First-principles data

crystal	symmetry	system	method	remark	result	measured
Mg5In	#155	-	r2SCAN	-	DOS within ~0.2 eV of E_F 0.405 states/eV per atom; directionally averaged bare plasma frequency 6.447 eV; intraband plasma frequency ω_p (E ∥ ab) 6.206 eV; Drude plasma frequency for light polarized along c 6.902 eV; mean ρ_0 × λ over crystal directions 12.13 10⁻¹⁶ Ω m²; in-plane ρλ product 12.86 10⁻¹⁶ Ω m²	-
BiSO3F	#11	-	SevenNet-l3i5 (machine-learned potential)	without LO-TO splitting	highest optical phonon frequency at Γ 873 cm^-1	-
CoGaGe	#129	-	r2SCAN	-	cell parameter a 3.958 Å; cell parameter along the c axis 5.435 Å; density 7.850 g/cm³; mean nearest-neighbour distance 2.457 Å; average distance from Co to its 12 nearest neighbors 2.578 Å	-
MgLu2O4	#64	-	PBEsol	-	formation energy from the elements -3.18 eV atom⁻¹	-
ScGe2	#63	+2% (001) biaxial strain	LDA (VWN)	-	DOS within ~0.2 eV of E_F 0.447 states/eV per atom	-
Tl2BaSn2Te4	#12	-	r2SCAN	-	formation energy from the elements -0.68 eV atom⁻¹	-
NiZnAs	P4/nmm	-	PBEsol	-	DOS within ~0.2 eV of E_F 0.438 states/eV per atom; Voigt–Reuss–Hill shear modulus 47.90 GPa; Young's modulus E in the Hill approximation 126.7 GPa; elastic modulus C11 180.9 GPa; elastic modulus C12 71.69 GPa; elastic modulus C13 84.85 GPa	-
Na2AcLuSe4	#10	-	r2SCAN+SOC	doubtful: it includes the strain energy of another functional's geometry	formation energy from the elements -1.93 eV atom⁻¹	-
YGa2AlN4	#82	-	HSE06	doubtful: it includes the strain energy of another functional's geometry	formation energy from the elements -0.91 eV atom⁻¹	-
Na2CdO2	#139	-	LDA	-	calculated E_g (direct) 1.592 eV	-
TaAgPtNi	#119	-	PET-OMat-S (machine-learned potential)	without LO-TO splitting	highest optical phonon frequency at Γ 203 cm^-1	-
Hf2NSe	#160	-	optB88-vdW	-	atomic volume 15.5 Å3/atom	-
Mn3AgAs	P-4m2	-	HSE06	doubtful: it relaxed to a cell whose proportions differ from the given one's by over 8%	atomic volume 22.7 Å3/atom	-
Y3PdZn2	#164	-	r2SCAN	-	DOS within ~0.2 eV of E_F 0.513 states/eV per atom; directionally averaged bare plasma frequency 4.018 eV; intraband plasma frequency ω_p (E ∥ ab) 4.112 eV; Drude plasma frequency for light polarized along c 3.825 eV; mean ρ_0 × λ over crystal directions 16.37 10⁻¹⁶ Ω m²; in-plane ρλ product 15.76 10⁻¹⁶ Ω m²	-
CsK2Br3	#71	-	r2SCAN	-	static ε_r 5.8	-
MoGaO4	#65	-	HSE06	-	B_0 247 GPa	-
Gd2BiO2	#139	+2% (001) biaxial strain	r2SCAN	-	frequency of the lowest Γ-point optical mode (negative values denote imaginary frequencies) 49.88 cm^-1	-
BaCaAu2Ag2	#164	-	LDA	-	formation energy from the elements -0.50 eV atom⁻¹	-
MgHg2ZnSe4	R3m	-	PBEsol	-	Voigt–Reuss–Hill shear modulus 15.90 GPa; Young's modulus E in the Hill approximation 43.30 GPa; elastic modulus C11 77.56 GPa; elastic modulus C12 40.93 GPa; elastic modulus C13 36.85 GPa; elastic modulus C33 85.31 GPa	-
Cu2HgPbTe4	#121	-	r2SCAN	-	atomic volume 31.2 Å3/atom	-
Ca3Sn2PbTe6	C2/m	-0.5% biaxial strain in the (001) plane	r2SCAN	-	calculated E_g (direct) 0.651 eV	-
MnGa2Se4	#82	(001) biaxial strain, ε_∥ = -3.6%, ε_⊥ = 0	B3LYP	-	frequency of the lowest Γ-point optical mode (negative values denote imaginary frequencies) 77.23 cm^-1	-
CaInCl3	#63	-	TASK	-	average electron effective mass 1.46 m_0	-
ScAlWO6	#163	-	PBEsol	-	calculated E_g (direct) 2.918 eV	-
In2Ga2AsSb3	P-4m2	-	r2SCAN+SOC	-	atomic volume 30.3 Å3/atom	-
Ti2W2C3	#44	-	MS1	-	DOS within ~0.2 eV of E_F 0.387 states/eV per atom	-
Ba2ScLiO4	#123	-	r2SCAN	without LO-TO splitting	highest optical phonon frequency at Γ 815 cm^-1	-
MgPtO3	#161	-	r2SCAN+D3(BJ)	-	static ε_r 11.2	-
chalcopyrite CuAlSe2	-	+2% (100) biaxial strain	r2SCAN	-	frequency of the lowest Γ-point optical mode (negative values denote imaginary frequencies) 65.52 cm^-1; relative permittivity ε_r (electronic contribution, averaged over directions) 7.004; orientationally averaged refractive index in the long-wavelength limit 2.647	unstrained CuAlSe2 (I-42d): electronic permittivity 6.3 (298 K, from refractive index squared); unstrained CuAlSe2 (chalcopyrite, I-42d): refractive index 2.6
ZrSe2	#166	-0.75% (0001) biaxial strain	HSE06+D3	-	calculated E_g (direct) 1.825 eV; strain energy 1.012 meV/atom; mean in-plane stress (negative in compression) -1.019 GPa	unstrained ZrSe2 (P-3m1): smallest direct gap 1.61 eV
TaTi2AlB	#123	-	r2SCAN	without LO-TO splitting	highest optical phonon frequency at Γ 736 cm^-1	-
Ge2Si	#119	-	LDA	-	calculated E_g (direct) 0.500 eV	-